Calculated properties

| Crystal | Space group | System | Method | Remark | Highest phonon wavenumber at q = 0 (without LO–TO splitting) [cm⁻¹] | lab value |
|---|---|---|---|---|---|---|
| diamond-cubic Ge | Fd-3m | - | GFN1-xTB (tight binding) | without LO-TO splitting | 228 | highest zone-centre phonon 300.7 cm⁻¹ (diamond, single crystal, 298 K, Raman scattering) |
| wurtzite GaP | P6_3mc | -0.75% equibiaxial strain in (0001) | r2SCAN meta-GGA | without LO-TO splitting | 378 | unstrained GaP (F-43m): highest zone-centre phonon 364.2 cm⁻¹ (far-infrared ellipsometry) |
| orthorhombic Pb3ZrNb2O9 | Cmmm | - | SevenNet-0 (machine-learned potential) | without LO-TO splitting | 609 | - |
| trigonal HfSSe | P3m1 | - | PET-OMAD-S+D3(BJ) (machine-learned potential) | without LO-TO splitting | 309 | - |
| cubic ordered Hf0.25Zr0.75S2 | P-43m | - | GGA-PBEsol | without LO-TO splitting | 381 | - |
| orthorhombic TiGeO4 | Cmmm | - | GGA-PBE | without LO-TO splitting | 772 | - |
| Ti3AlN | Pm-3m | +1% uniaxial strain along [110] | SevenNet-l3i5 (machine-learned potential) | without LO-TO splitting | 510 | - |
| orthorhombic MgFeF4 | Cmmm | -0.75% [001] uniaxial strain | PET-OMat-S (machine-learned potential) | without LO-TO splitting | 483 | - |
| tetragonal ordered Hg0.5Zn0.5Te | P-4m2 | - | Stillinger-Weber (force field) | without LO-TO splitting | 260 | - |
| rhombohedral Sb | - | - | PET-OMat-S (machine-learned potential) | without LO-TO splitting | 149 | highest zone-centre phonon 150.1 cm⁻¹ (rhombohedral beta-antimony, Raman microscopy) |
| tetragonal PbSc2ZrO6 | P4/mmm | - | GGA-PBEsol | without LO-TO splitting | 788 | - |
| B2 CoFe | Pm-3m | -1% [110] uniaxial strain | MEAM (force field) | without LO-TO splitting | 291 | - |
| tetragonal ordered Si0.25Ge0.75 | P-4m2 | under biaxial strain of +3.6% in the (001) plane, other dimensions fixed | DFT-LDA | without LO-TO splitting | 375 | - |
| orthorhombic Co3PdSi8 | Pmmm | - | GFN1-xTB (tight binding) | without LO-TO splitting | 392 | - |
| ThTc2Si2 | I4/mmm | +0.8% biaxial strain in the (001) plane | SevenNet-l3i5 (machine-learned potential) | without LO-TO splitting | 338 | - |
| rhombohedral MgSnN2 | R3m | with the lattice vectors of MgGeN2 | GGA-PBEsol | without LO-TO splitting | 767 | - |